How well do first-principles methods describe SrCu4As2 (R-3m)?

Volume: experiment: 17.08 Å³/atom (diffraction) | calculated: r²SCAN 16.83 Å³/atom; r2SCAN+SOC 16.83 Å³/atom; r2SCAN+rVV10 16.57 Å³/atom; PET-OMat-S (machine-learned potential) 17.15 Å³/atom; HSE12s 17.35 Å³/atom; MACE-MPA-0 (machine-learned potential) 17.27 Å³/atom; GGA-PBEsol 16.37 Å³/atom; GGA-PBE 17.28 Å³/atom; rev-vdW-DF2 16.95 Å³/atom; TM 16.34 Å³/atom; HSE06 17.21 Å³/atom; LDA 15.79 Å³/atom
Lattice constant c: experiment: 23.452 Å (diffraction) | calculated: r²SCAN 23.61 Å; GGA-PBE 23.73 Å
Lattice constant a: experiment: 4.203 Å (diffraction) | calculated: r²SCAN 4.159 Å; GGA-PBE 4.202 Å